DFT results

We ran GGA-PBEsol on HfSnO4 (Cmmm) (at p = 2.5 GPa) and found that its total (electronic + ionic) dielectric constant is 16.6.

We ran GGA-PBEsol on pyrochlore Lu2Ti2O7 and found that its volume per atom is 11.1 Å^3/atom.

We ran MS2 on GaAl2P3 (Cmc21) (Cmc21 order with 56% unlike pairs) and found that its theoretical direct band gap is 2.228 eV.

When wurtzite InN (P63mc) is calculated with GGA-PBEsol, the volume per atom is 15.4 Å^3/atom. Measurements on it find a volume of 15.39 Å³/atom (diffraction).

When MgZn2O3 (Cm) is calculated with DFT-LDA, the theoretical direct band gap is 1.536 eV. Experimentally, MgZn2O3 (alloy, P63mc) has a band gap of 3.99 eV (film, optical transmission).

When Ti4TaGa4Al (C2/m) is calculated with SevenNet-l3i5 (machine-learned potential), the K_0 is 117 GPa.

We ran optB88-vdW on ZnMnTe2 (Pmmm) (biaxial ε_∥ = +0.75%, (010) plane) and found that its total magnetic moment per atom is 0.00 μ_B/atom.

We ran GGA-PBEsol on L21 MoCo2Ge and found that its formation enthalpy is 0.04 eV/atom.

When Hf4Sn2SiGeO16 (Pmmm) (+0.5% uniaxial strain along [010]) is calculated with GGA-PBE, the volume per atom is 11.8 Å^3/atom.

When Na4CaCS (P-6m2) is calculated with r²SCAN (remark: doubtful: it includes the strain energy of another functional's geometry), the formation enthalpy is -0.09 eV/atom.

We ran PBE+U on Eu2OI2 (Ibam) and found that its total magnetic moment per atom is 2.80 μ_B/atom.

We ran GGA-PBEsol on MgRh4O8 (R3m) (on the lattice of MgCo4O8) and found that its mean nearest-neighbor separation is 1.922 Å and its mean radius of the first coordination shell around the rhodium site is 1.939 Å.

When α-Co (biaxial ε_∥ = -0.8%, (0001) plane) is calculated with r²SCAN, the total magnetic moment per atom is 1.76 μ_B/atom. Experimentally, unstrained Co (P63/mmc) has a saturation moment per atom of 1.72 μB (extrapolated to 0 K).

We ran SevenNet-l3i5 (machine-learned potential) on LiDy4FeCd2 (R-3m) and found that its elastic constant C44 is 9.61 GPa.

We ran DFT-LDA on Co2IrSi6 (Immm) and found that its electronic density of states near the Fermi level (within about 0.2 eV) is 0.330 states/eV per atom.

We ran PET-OMat-S (machine-learned potential) on ordered Ta0.5Nb0.5O2 (I4_1md) (remark: without LO-TO splitting) and found that its ω_max(Γ) is 715 1/cm.